Computed values

| formula | symmetry | theory | remark | mean atomic volume [A^3/atom] | measured |
|---|---|---|---|---|---|
| SnGe2Se3 | Cm, No. 8 | DFT-PBEsol | - | 23 | - |
| TaV2B6 | R-3m | DFT-PBEsol | - | 8 | - |
| Hf2Sn2SeS7 | P1, No. 1 | DFT-PBE | - | 21 | - |
| Hf3VSe8 (hafnium vanadium selenide) | C2/m, No. 12 | PBE+D3(BJ) | doubtful | 23 | - |
| hcp Ir | - | PET-OMat-S (machine-learned potential) | - | 15 | Ir (Fm-3m): volume = 14.15 Å³/atom (diffraction) |
| Sb4SeSTe4 | Pm | r2SCAN+rVV10 | - | 31 | - |
| In2Ga3ScN6 (indium gallium scandium nitride) | Pm, No. 6 | DFT-PBE | - | 14 | - |
| Sc2CuAg intermetallic | Fm-3m, No. 225 | PET-OMat-S (machine-learned potential) | - | 19 | - |
| cristobalite-type AlPO4 | I-4, No. 82 | PBE+D3 | - | 15 | AlPO4 (P3121): volume = 12.86 Å³/atom (diffraction) |
| zinc-blende InN | - | PET-MAD-S 1.6 (machine-learned potential) | - | 16 | InN (P63mc): volume = 15.39 Å³/atom (diffraction) |
| K4AgAuAs2 | C2/m | DFT-PBE | - | 31 | - |
| Sc3InSi4O14 | C2 | SevenNet-l3i5 (machine-learned potential) | - | 12 | - |